First-principles data

Formula; Symmetry; Case; measured; Method; Remark; Result
trigonal Y₂C; P-3m1; (11-20) surface, 8.9 Å thick film; -; MS-B86bl; doubtful: it includes the strain energy of another functional's geometry; surface energy 1.21 J/m2
monoclinic BiSrBS₄; C2/m; -; -; DFT-r2SCAN; -; smallest interatomic separation 1.797 Å
ScCoPdAl; F-43m; -; -; DFT-PBEsol; -; "a 6.121 Å; ρ 6.874 g/cm3; average nearest-neighbor distance 2.650 Å; smallest interatomic separation 2.650 Å"
Li4Sr4BiSb3; I4mm; -; -; DFT-PBEsol; doubtful; hole effective mass (harmonic mean over directions) 0.239 mₑ
tetragonal SnIn₂ZnAs₄; I-42m; Au-for-Zn substitution, 1 of 4 replaced; -; DFT-HSE06; -; computed gap between the highest occupied and lowest unoccupied levels 0.000 eV
orthorhombic Al₆NiCo₃Ru₂; Pmmm; neutral antisite Ni on the Ru sublattice, 24-atom simulation cell; -; DFT-r2SCAN; -; "average outward displacement of the defect's nearest neighbors -0.003 Å; largest displacement of a host atom 0.039 Å"
orthorhombic ordered Ge₀.₆₂₅Si₀.₃₇₅; Amm2; neutral Si self-interstitial, 48-atom simulation cell, Ge-rich chemical potentials; -; DFT-HSE06; doubtful: it includes the strain energy of another functional's geometry; formation energy E_f 4.17 eV
monoclinic Ge₂BiSbTe₆; Cm; -; -; PET-OMat-S (machine-learned potential); -; "polycrystalline shear modulus in the Voigt-Reuss-Hill approximation 16.44 GPa; Hill-averaged Young's modulus 41.63 GPa; Γ-point frequency of the computational cell's topmost phonon branch 144.9 cm-1; GeBiTe₃–GeSbTe₃ mixing energy (C2/m endmembers as reference) 1.121 meV/atom; νH 0.266; speed of sound (longitudinal, polycrystalline) 2.825 km s⁻¹"
rhombohedral SeO₃; R-3c; -; -; DFT-HSE06; -; computed bandgap 2.22 eV
Sn2Ge4SeTe5; P3m1; Ag substituting for Sn (3-fold site), 1 in 6; -; DFT-PBEsol; -; ΔE_sub 0.64 eV
LaNiCu2; P-1; -; -; HSE12s; -; computed bandgap 0.00 eV
tetragonal Ni₂PdSc₃; P4/mmm; -; -; r2SCAN+rVV10; -; V/N 16.2 Å^3/atom
tetragonal AgLaOSe; P4/nmm; (100) surface, 6.1 Å thick film; -; r2SCAN+D4; -; ionisation energy 3.69 eV
rhombohedral AlRu₂BiO₆; R3; neutral Al monovacancy, 40-atom simulation cell; -; DFT-HSE06; -; "N(E) within ~0.4 eV of EF 0.062 states/eV per atom; near-EF spin polarization -98.05 %; net μ_spin per cell 11 Bohr magnetons; maximum local spin moment 1.277 Bohr magnetons"
1T'-WTe₂; P2₁/m; free-standing 2D crystal, 2 monolayers; WTe2 (1T' monolayer, Pmn21): band gap = 0.06 eV (monolayer, film, doped, ARPES); rev-vdW-DF2; -; computed bandgap 0.00 eV
monoclinic Au₄Ag₃CuO₈; Pm; -; -; DFT (LDA); doubtful: it includes the strain energy of another functional's geometry; AgAuO₂–CuAuO₂ mixing energy (P21/m endmembers as reference) 18.66 meV/atom
orthorhombic Ba₃GeO; Pnma; (001) surface, 7.4 Å thick film; -; DFT-PBEsol; -; surface energy 0.39 J/m2
Li2MgZnN2; R3m; neutral Zn-on-N antisite (next to 4 Li, 3 Mg and 1 Zn), 24-atom cell; -; DFT-PBEsol; -; computed gap between the highest occupied and lowest unoccupied levels 0.000 eV
monoclinic MoWSnSe₅S; Cm; -; -; DFT (LDA); -; N(E) within ~0.4 eV of EF 0.289 states/eV per atom
CdHg2SeTe2; Imm2; (100) surface, 11.3 Å film; -; DFT-HSE06; -; computed minimum vertical band gap 1.166 eV
monoclinic SnSi₁₀C; Pm; neutral Si monovacancy (site 7 of 10), 48-atom cell, μi = μi(pure element); -; SCAN+rVV10; doubtful: it includes the strain energy of another functional's geometry; formation energy E_f 3.94 eV
orthorhombic Zn₄BeSe₃Te₂; Imm2; (100) surface, 8.1 Å thick film; -; DFT (LDA); doubtful: it includes the strain energy of another functional's geometry; surface energy 0.45 J/m2
tetragonal Cu₈Si; I4/mmm; -; -; r2SCAN+D3(BJ)-ATM; -; V/N 11.4 Å^3/atom
orthorhombic ordered Sn₀.₆Si₀.₄; Imm2; -; -; DFT (LDA); -; N(E) within ~0.4 eV of EF 0.099 states/eV per atom
tetragonal SnNi₆Hf; P4/mmm; -; -; TM; doubtful: the average over energy may be far from the value at the Fermi level itself, and can even change the other way; N(E) within ~0.4 eV of EF 0.594 states/eV per atom
W5RuIr4; P4/mmm; -; -; optB88-vdW; -; N(E) within ~0.2 eV of EF 0.590 states/eV per atom
monoclinic ordered Sn₀.₀₆₂₅Ge₀.₁₈₇₅Si₀.₇₅; Cm; neutral antisite Sn on the Ge sublattice (site 3 of 3), 48-atom simulation cell; -; DFT-r2SCAN; -; "average outward displacement of the defect's nearest neighbors 0.136 Å; largest displacement of a host atom 0.145 Å"
orthorhombic NiPt₅Ge₄; Amm2; (010) surface, 6.9 Å thick film; -; HISS; -; work function Φ 4.98 eV
tetragonal Co₂La₂GeSi; P4mm; Ga-for-Ge substitution, 1 of 4 replaced; -; SOGGA; -; "net μ_spin per cell 1.905 Bohr magnetons; maximum local spin moment 0.301 Bohr magnetons"
tetragonal Ag₄Pd₂Ba; I4/mmm; -; -; SG4; -; N(E) within ~0.2 eV of EF 0.349 states/eV per atom
orthorhombic Ir₄MnV₃; Cmmm; -; -; PBEsol+DMFT; -; "largest paramagnetic-state d-shell local moment at long times 1.818 Bohr magnetons; maximum short-time (τ = 0) d-shell moment 2.663 Bohr magnetons"
trigonal TaZr₂Hf₂Se₁₀; P-3m1; neutral antisite Ta on the Zr sublattice, 45-atom cell, μi = μi(pure element); -; r2SCAN+D3(BJ); -; formation energy E_f 2.21 eV